Computed values

| compound | space group | case | method | remark | result | lab value |
|---|---|---|---|---|---|---|
| simple hexagonal elemental silicon | - | started as P6/mmm | GFN1-xTB (tight binding) | - | volume 16.6 Å³/atom | Si (Fd-3m): volume 20.02 Å³/atom (298 K, diffraction) |
| Li4OBr2 | I4/mmm | +1% biaxial strain in the (110) plane | HSE06 hybrid DFT | - | mean electron effective mass 0.42 m_e | - |
| tetragonal Ca4SbAsBr2 | I-4m2, No. 119 | - | DFT (PBEsol) | - | shear modulus (Hill average) 20.56 GPa; Young's modulus (Hill average) 50.90 GPa; elastic constant C11 89.38 GPa; elastic constant C12 20.65 GPa; elastic constant C13 15.22 GPa | - |
| tetragonal CrCo8 | I4/mmm, No. 139 | +0.8% uniaxial strain along [100] | MEAM (force field) | - | energy relative to the unstrained cell 0.460 meV/atom; uniaxial stress, positive in tension 1.656 GPa | - |
| tetragonal RbLiHgTe2 | I-4m2, No. 119 | - | DFT (PBEsol) | - | elastic constant C13 12.36 GPa; elastic constant C33 32.67 GPa; elastic constant C44 7.50 GPa; Poisson's ratio (Hill average) 0.290; longitudinal speed of sound in a polycrystal 2.441 km/s; transverse speed of sound in a polycrystal 1.327 km/s | - |
| yttrium ruthenate pyrochlore | - | -2% biaxial strain in the (001) plane | r2SCAN meta-GGA | doubtful | energy relative to the unstrained cell 11.32 meV/atom | - |
| tetragonal K2TaSBr5 | I4mm, No. 107 | - | CAM-B3LYP | - | calculated smallest direct gap 5.705 eV | - |
| monoclinic Na4AlGaF10 | C2/m, No. 12 | +5.4% shear strain between [100] and [010] | r2SCAN meta-GGA | - | mean distance to the nearest neighbour 1.950 Å | - |